Computed values

Q: What does LDA give for InAl2P2Bi (Cm)?
A: The lowest optical phonon at the zone centre (negative if imaginary) is 51.45 cm⁻¹.

Task: estimate the HISS result for LaLuS2 (P4/mmm).
Answer: density of states within about 0.2 eV of the Fermi level 0.416 states/eV per atom, mean Fermi velocity 8.707 10⁵ m/s, shear modulus (Hill average) 44.35 GPa, Young's modulus (Hill average) 115.6 GPa, elastic constant C11 156.2 GPa and elastic constant C12 110.2 GPa

Q: What does HSE06 give for Sr2SnO2SeS (Cm) (+0.5% biaxial strain in the (100) plane)?
A: The computed smallest direct gap is 3.078 eV.

Q: What does HSE06+D3(BJ) give for Ti2GeAsTe2 (P-4m2)?
A: The density of states within about 0.4 eV of the Fermi level is 0.307 states/eV per atom.

Q: What does PBEsol give for Ta2VC3 (P4/nmm)?
A: The density of states within about 0.4 eV of the Fermi level is 0.424 states/eV per atom, the shear modulus (Hill average) is 218.8 GPa, the Young's modulus (Hill average) is 537.0 GPa, the elastic constant C11 is 628.1 GPa, the elastic constant C12 is 248.4 GPa and the elastic constant C13 is 133.2 GPa.

Q: What does DD-RSH-CAM give for ScAl3N4 (P3m1) (+1% biaxial strain in the (0001) plane)?
A: The computed smallest direct gap is 5.105 eV.

Task: estimate the HISS result for BaMgS2 (Pnma).
Answer: computed band gap 3.76 eV

Task: estimate the MS1 result for PbCd2Se2S (Cm).
Answer: energy of formation -0.50 eV per atom

Task: estimate the optB88-vdW result for La2Rh3Al (R-3m).
Answer: density of states within about 0.2 eV of the Fermi level 0.407 states/eV per atom

Task: estimate the GW (G0W0 from PBEsol) result for Mg2Zn3CdSe4Te2 (P1).
Answer: computed band gap 2.36 eV

Q: What does PET-OMat-S (machine-learned potential) give for RbLiCdS2 (I-4m2)?
A: The lowest optical phonon at the zone centre (negative if imaginary) is 42.82 cm⁻¹.

Q: What does DD-r2SCANH give for Fr2NaGaCl5F (I4mm) (+1.8% shear strain between [110] and [001])?
A: The computed smallest direct gap is 6.400 eV.

Task: estimate the BEEF-vdW result for TiMoWAl (P4mm).
Answer: volume 15.9 Å³ per atom

Q: What does PBEsol give for Rb2H2Se (C2/c) (remark: doubtful)?
A: The hole mass (harmonic mean over directions) is 2.725 m_e.

Task: estimate the HSE06+D3 result for NaAlP2SeS5 (P1).
Answer: highest zone-centre vibration of the computed cell 578.8 cm⁻¹ and energy of mixing from NaAlP2Se6 and NaAlP2S6 in the C2 structure 3.501 meV/atom

Q: What does r²SCAN give for ScNi4Cu (F-43m) (at 2 GPa)?
A: The lowest optical phonon at the zone centre (negative if imaginary) is 124.5 cm⁻¹.

Task: estimate the r2SCAN+rVV10 result for B3Al4P3As4 (R3m) (remark: doubtful).
Answer: mean electron mass 0.32 electron masses

Task: estimate the r²SCAN result for Zr4CuPd3Al4 (P2/m).
Answer: density 6.990 g/cm³, mean distance to the nearest neighbour 2.738 Å, lattice constant a 5.306 Å, lattice constant b 5.280 Å, lattice constant c 7.257 Å and β of the conventional cell 90.15 °

Q: What does r²SCAN give for boron arsenate (F-43m) (on the lattice of BNbO4)?
A: The mean electronic relative permittivity is 2.709, the long-wavelength refractive index (mean over directions) is 1.646 and the birefringence (extraordinary less ordinary index) is 0.000.
Experiment gives unstrained BAsO4 (tetragonal, I-4) a refractive index of 1.68 (at 589 nm).

Q: What does PET-OMat-S (machine-learned potential) give for Ti4GaSiN2 (P-6m2)?
A: The energy of formation is -1.24 eV per atom.

Task: estimate the r²SCAN result for TiZn (P4/nmm) (remark: doubtful).
Answer: density of states within about 0.2 eV of the Fermi level 0.820 states/eV per atom and mean Fermi velocity 2.755 10⁵ m/s

Q: What does MACE-MPA-0 (machine-learned potential) give for InGa2AlSb4 (Amm2)?
A: The elastic Debye temperature is 223.9 K.

Task: estimate the PET-OMAD-S+D3(BJ) (machine-learned potential) result for KYS2 (P-3m1).
Answer: energy of formation -2.04 eV per atom

Q: What does LDA give for tetragonal barium tungsten oxide?
A: The computed band gap is 4.72 eV.

Q: What does HSE06 give for HfTi3C2 (Pm)?
A: The computed band gap is 0.00 eV.

Task: estimate the HSE06 result for Rb4TeSe (P4/mmm).
Answer: lattice constant a 5.867 Å, lattice constant c 8.341 Å, density 3.171 g/cm³ and mean distance to the nearest neighbour 3.563 Å

Q: What does r²SCAN give for CaCo2Ge2 (I4/mmm)?
A: The resistivity times mean free path, ρλ (along c) is 14.06 10⁻¹⁶ Ω m².

Task: estimate the HISS result for Be2PN3 (Cmc21) (+0.75% uniaxial strain along [001]).
Answer: computed band gap 7.08 eV

Task: estimate the PBEsol result for Ti4N3 (I4/mmm) (remark: without LO-TO splitting).
Answer: top optical phonon 689 cm⁻¹

Q: What does PBEsol give for Ba3CaRu2O9 (P-3m1)?
A: The volume is 13.5 Å³ per atom.
When Ba3CaRu2O9 (P63/mmc) is measured, the volume is 14.60 Å³/atom (diffraction).

Task: estimate the MACE-MPA-0+D3(BJ) (machine-learned potential) result for CsCaBr2Cl (Cmmm).
Answer: energy of formation -2.37 eV per atom

Task: estimate the HSE03 result for Mo5Ru (P4/mmm) (on the lattice of Ta5Ru).
Answer: density of states within about 0.2 eV of the Fermi level 0.837 states/eV per atom